Simulation summary

| formula | symmetry | case | measured | theory | cell volume per atom [Å^3/atom] |
|---|---|---|---|---|---|
| CdP$_{2}$O$_{6}$ (cadmium metaphosphate) | #121 | - | CdP2O6 (C2/c): volume 13.41 Å³/atom (296 K, diffraction) | GGA-PBE | 22.1 |
| Cu$_{2}$HgSe$_{2}$ | #14 | - | - | r²SCAN | 21.6 |
| K$_{2}$AuOI | #74 | - | - | GGA-PBE | 27.9 |
| ScZr$_{2}$Ni$_{9}$ | #166 | - | - | r²SCAN | 12.7 |
| ReP$_{3}$ | #62 | - | - | r²SCAN | 15.5 |
| BaBe(BF4)F3 | R3m | - | - | r²SCAN | 13.8 |
| TlAsTeO$_{6}$ | #163 | - | - | r²SCAN | 15.5 |
| SrRuOF$_{4}$ | #15 | - | - | r²SCAN | 15.7 |
| PbFCl-type strontium fluorobromide | - | - | - | GGA-PBE | 22.7 |
| Gd$_{3}$SbO$_{3}$ | #12 | - | volume 19.30 Å³/atom (293 K, diffraction) | r²SCAN | 19.3 |
| Li2MgTiO4 | I4/mmm | - | - | r²SCAN | 8.6 |
| CsCrI$_{3}$ (cesium chromium triiodide) | #58 | - | - | r2SCAN+rVV10 | 38.6 |
| Rh2O3 | R-3c | - | - | r²SCAN | 10.6 |
| LuPd | #62 | spin-restricted | LuPd (Pm-3m): volume 20.04 Å³/atom (diffraction) | r²SCAN | 20.8 |
| SrLa$_{2}$Zn$_{3}$Sn$_{3}$ | #193 | - | - | r²SCAN | 26.9 |
| GdPtAl | Pnma | - | - | r²SCAN | 19.9 |
| LiTi$_{2}$O$_{4}$ | #74 | - | LiTi2O4 (Fd-3m): volume 10.55 Å³/atom (diffraction) | r2SCAN+U | 10.8 |
| FeV$_{2}$Se$_{4}$ | #109 | - | - | r²SCAN | 21.0 |
| CsInTe$_{2}$ | #140 | - | CsInTe2 (C2/c): volume 42.56 Å³/atom (293 K, diffraction) | GGA-PBE | 41.9 |
| H$_{2}$SO$_{4}$ (sulfuric acid) | #15 | - | volume 11.15 Å³/atom (diffraction) | r2SCAN+rVV10 | 10.4 |
| Na2NiTcO4 | P2/m | - | - | r2SCAN+U | 10.7 |
| CaPtO3 | R-3 | - | CaPtO3 (Cmcm): volume 11.40 Å³/atom (diffraction) | vdW-DF3-opt2 | 12.8 |
| Mg(OH)Cl | P63mc | no spin | - | GGA-PBE | 14.2 |
| NaSnSb | P3m1 | - | - | r²SCAN | 32.1 |
| RbLuHfO$_{4}$ | #11 | - | - | HSE | 18.1 |
| Mn$_{3}$Cr$_{3}$Se$_{8}$ | #166 | - | - | r2SCAN+rVV10 | 21.6 |
| CsZnNiF$_{6}$ | #74 | - | - | r²SCAN | 14.8 |
| Li$_{2}$SnO$_{3}$ (lithium stannate) | #12 | - | - | r2SCAN+U | 9.9 |
| LiV2O4 | Cm | - | LiV2O4 (Fd-3m): volume 10.00 Å³/atom (295 K, diffraction) | r²SCAN | 10.3 |
| NiTcO3 | P-31c | - | - | r2SCAN+U | 10.3 |
| LaIrIn$_{2}$ | #63 | - | - | r²SCAN | 23.4 |
| CsLiF$_{2}$ | #15 | - | volume 17.88 Å³/atom (diffraction) | r2SCAN+rVV10 | 17.2 |